DFT results

[DFT (PBEsol)] IrLaP [I41md] (remark: without LO-TO splitting): highest phonon wavenumber at q = 0 (without LO–TO splitting) = 343 cm⁻¹
[DFT (PBEsol)] BeO (beryllium oxide) [P63/m], at 4.5 GPa: volume per atom = 8.0 A^3/atom [experiment: BeO (P63mc) at ambient pressure: volume 6.90 Å³/atom (diffraction)]
[MACE-MPA-0 (machine-learned potential)] Ir3PtRh4 [R-3m]: elastic-constant Debye temperature TD = 424.8 K
[rSCAN] CdZn3La2 [P-6m2]: calculated energy gap = 0.00 eV
[LDA (VWN)] GaCo3Sc2 [R-3m], +1% [1-100] uniaxial strain: average DOS within approximately ±0.2 eV of the Fermi level = 1.162 states/eV per atom
[DFT (PBEsol)] Na2GeTeO6 [R-3]: single-crystal elastic constant C13 = 78.83 GPa, single-crystal elastic constant C33 = 273.1 GPa, single-crystal elastic constant C44 = 67.20 GPa, ν (Hill average) = 0.265, polycrystalline longitudinal elastic wave velocity vl = 7.048 km s⁻¹, isotropic aggregate VS = 3.986 km s⁻¹
[DFT (r2SCAN)] Hg5S2SeTe2 [R3m]: volume per atom = 30.4 A^3/atom
[hybrid DFT (HSE06)] Mg3SSe2 [Immm], at 2.5 GPa: calculated direct gap Eg,dir = 2.979 eV
[AM05] Ga2InNAs2 [Imm2]: calculated energy gap = 0.00 eV
[DFT (PBEsol)] MgIn3 [I4/mmm]: E_f = -0.06 eV per atom
[DFT (r2SCAN)] LuScO2S [P4mm], on the lattice of LaScO2S: static dielectric constant ε0 = 40.3
[PET-OMat-S+D3(BJ) (machine-learned potential)] Cd6S5Se [C222] (remark: without LO-TO splitting): highest phonon wavenumber at q = 0 (without LO–TO splitting) = 287 cm⁻¹